Q: What does HSE give for orthorhombic B2CaF8 (Pnma)?
A: The calculated energy gap is 10.6 eV.

Task: estimate the r2SCAN+rVV10 result for cubic In6Li5Pd4Rh (F-43m).
Answer: calculated energy gap 0.0 eV

Q: What does r²SCAN give for hexagonal B48Hf11Mg11NaTi (P6/mmm)?
A: The calculated energy gap is 0.0 eV.

Q: What does HSE give for orthorhombic SeSiSr4Te (Pnma)?
A: The calculated energy gap is 0.9 eV.

Q: What does HSE give for NaLi3Cd2In4S10 (P21)?
A: The calculated energy gap is 3.0 eV.

Task: estimate the HSE result for triclinic GaNdO12Pb2SrTi3 (P1) (remark: 4f levels left out).
Answer: calculated energy gap 3.3 eV

Q: What does GW (G₀W₀@r2SCAN) give for zinc-blende BeS (F-43m)?
A: The calculated energy gap is 4.9 eV.
In the lab, it shows a band gap of 5.5 eV.

Q: What does HSE give for Mg18Ti6O23 (Pmmm)?
A: The calculated energy gap is 1.1 eV.

Task: estimate the HSE result for tetragonal BaGa2Nb2O12Sr3 (P4/nmm).
Answer: calculated energy gap 4.8 eV

Task: estimate the r2SCAN+rVV10 result for monoclinic AlAuBe2Hg2Te6 (C2).
Answer: calculated energy gap 1.1 eV

Q: What does r2SCAN+rVV10 give for rhombohedral F6PbSi (R-3m)?
A: The calculated energy gap is 6.7 eV.

Q: What does r²SCAN give for NaTiO(PO4) (P21/c)?
A: The calculated energy gap is 3.6 eV.

Task: estimate the HSE result for monoclinic Cs6Cu12Mo2ReS4ScSe12Te8Ti2 (Pm).
Answer: calculated energy gap 0.5 eV

Q: What does DD-r2SCANH with spin-orbit coupling give for InGa2AlO6 (C2/c)?
A: The calculated energy gap is 5.2 eV.

Task: estimate the DD-r2SCANH with spin-orbit coupling result for rhombohedral BaF6Ti (R-3m).
Answer: calculated energy gap 9.6 eV

Q: What does HSE give for HoOF (Pnma) (remark: 4f levels left out)?
A: The calculated energy gap is 7.2 eV.

Task: estimate the HSE06 with spin-orbit coupling result for cubic O4Pd3Sr (Pm-3n).
Answer: calculated energy gap 0.2 eV
When O4Pd3Sr (Pm-3n) is measured, the band gap is 0.22 eV (cubic NaPt3O4-type, ceramic, transport measurements).

Task: estimate the HSE result for trigonal GaLiSe2 (P3m1).
Answer: calculated energy gap 1.0 eV
In experiments on GaLiSe2 (Pna21), the band gap is 3.3 eV (powder, diffuse reflectance).

Task: estimate the HSE result for orthorhombic AsBCsNbO6 (Pna21).
Answer: calculated energy gap 4.3 eV

Q: What does HSE give for tetragonal Bi2O2Se (I4/mmm)?
A: The calculated energy gap is 1.1 eV.

Q: What does HSE give for orthorhombic Li8P2Se (Immm)?
A: The calculated energy gap is 2.2 eV.

Q: What does r2SCAN+rVV10 give for triclinic Ba19Se21 (P-1)?
A: The calculated energy gap is 2.4 eV.

Task: estimate the r²SCAN result for monoclinic CoGe2Ir (P21/m).
Answer: calculated energy gap 0.0 eV

Q: What does PBE0 give for hexagonal O3W (P63cm)?
A: The calculated energy gap is 4.2 eV.
Experimentally, O3W (phase not stated) has a band gap of 2.7 eV (indirect, approximate).

Task: estimate the HSE result for Be2SeS (P3m1).
Answer: calculated energy gap 3.9 eV

Task: estimate the r²SCAN result for MoAl3 (Immm) (no spin).
Answer: calculated energy gap 0.0 eV
When MoAl3 (phase not stated) is measured, the band gap is 0 eV (metallic, no gap).

Task: estimate the r2SCAN0 result for triclinic AuCa7O16Sr8 (P-1).
Answer: calculated energy gap 2.9 eV

Task: estimate the r2SCAN+rVV10 result for trigonal AsGe6Sn (P-3m1).
Answer: calculated energy gap 0.0 eV

Task: estimate the HSE result for 3R-MoTe2 (R3m).
Answer: calculated energy gap 1.2 eV
Measurements on MoTe2 (phase not stated) find a band gap of 1.0 eV (layer-type structure).

Q: What does r²SCAN give for orthorhombic Bi4O16W3Zn (Ccc2)?
A: The calculated energy gap is 2.5 eV.

Q: What does DD-r2SCANH with spin-orbit coupling give for K2NiF4-type O4Sr2Ti?
A: The calculated energy gap is 4.3 eV.
When it is measured, the band gap is 3.52 eV (powder, 295 K, diffuse reflectance).

Q: What does r²SCAN give for trigonal F3Y (P-3c1)?
A: The calculated energy gap is 8.4 eV.